Calculated properties

1. YC2 in Fmmm: DFT-LDA calculated band gap 0.00 eV; vs expt.: YC2 (CaC2 type (C11a), body-centred tetragonal, I4/mmm): band gap 0 eV (a metal, no gap)
2. Cs2InBiCl6 in Fm-3m: B1WC calculated band gap 1.63 eV
3. trigonal TiPbTeO6 in P312: DFT-LDA calculated band gap 1.35 eV
4. orthorhombic barium platinum tin germanide BaPtSnGe2 in Fmm2: HSE12s+SOC calculated band gap 0.00 eV
5. cubic lithium hexafluoroantimonate in Fm-3m: PBE0 calculated band gap 8.25 eV
6. cubic TiIrZnAl intermetallic in F-43m, -3% uniaxial strain along [111], other dimensions held: rSCAN calculated band gap 0.38 eV
7. tetragonal ZrHf2GeO8 in I-4: DD-r2SCANH calculated band gap 6.81 eV
8. AgCd2GaO4 in Pmn21: HSE06 hybrid DFT calculated band gap 1.43 eV
9. wurtzite gallium phosphide: HSEsol calculated band gap 2.09 eV; vs expt.: GaP (P63mc): band gap 2.19 eV (nanostructure, film, 10 K, photoluminescence excitation)
10. WMo2STe3Se2 in Cm, -3% biaxial strain in the (001) plane: RS-DDH calculated band gap 1.30 eV
11. orthorhombic cadmium lead telluride Cd3PbTe4 in Pmm2: HSE06 hybrid DFT calculated band gap 1.55 eV
12. trigonal ZnIr2Sn2 intermetallic in P-3m1, on the lattice of MgIr2Sn2: HSE06 hybrid DFT calculated band gap 0.00 eV
13. LiAgO in F-43m: HSE06 hybrid DFT calculated band gap 0.18 eV
14. orthorhombic Ga2In2N3As in Pmm2, on the lattice of In2Al2N3As: DFT (PBEsol) calculated band gap 0.00 eV
15. monoclinic MoAl2 intermetallic in P2/m: HSE06 hybrid DFT calculated band gap 0.00 eV; vs expt.: MoAl2 (phase not stated): band gap 0 eV (metallic, no gap)
16. Sc2PdAg in Fm-3m: TPSS calculated band gap 0.00 eV